Formula; Symmetry; System; measured; Functional; Result
intermetallic Ni₂Ga; No. 194; -; -; r²SCAN; area fraction of {0001} facets in the Wulff shape 5.7 %
Mg3TiO2(BO3)2; P21/m; -; Mg3TiO2(BO3)2 (warwickite, Pnma): density 3.35 g/cm³; r²SCAN; "density ρ 3.29 g/cc; energy relative to competing phases 102 meV/atom; atomization energy per atom 6.10 eV per atom"
Al₃₁C₁₆S₈Se₈Y; No. 1; -; -; r²SCAN; "density ρ 3.24 g/cc; energy relative to competing phases 55 meV/atom; atomization energy per atom 5.03 eV per atom"
intermetallic BaAg₅(20-21) surface; No. 191; -; -; r²SCAN; E_surf 0.71 J m-2
disilver tungstate; No. 2; -; -; r²SCAN; bulk modulus K 61 GPa
GdGa3; P63/mmc; -; -; r²SCAN; lowest formation energy of an A_B + B_A antisite defect pair 3.25 eV
AgCuHgSnTe₄; No. 82; -; -; r2SCANh; net magnetic moment μ 0.00 Bohr magnetons per atom
As₄GeHg₂Si; No. 82; -; -; HSE; computed direct gap E_g^dir 0.10 eV
Mg2GaSbN4; Pmn21; interstitial Co; -; the study of a defect (r2SCAN, against HSE06's band edges); "mid-gap defect formation energy in the most favourable chemical-potential limit 3.52 eV; interstitial formation energy at mid-gap (elemental reference) 2.95 eV"
silver pyrotungstate; No. 2; -; -; r²SCAN; bulk modulus K 66 GPa
digallium trisulfide; No. 167; -; Ga2S3 (monoclinic, Cc): band gap 3.05 eV (single crystal, 300 K, thermoreflectance); HSE; computed VBM–CBM gap 1.62 eV
InSe₃ (indium selenide); No. 1; (011) face; -; r2SCAN+rVV10; E_surf 0.18 J m-2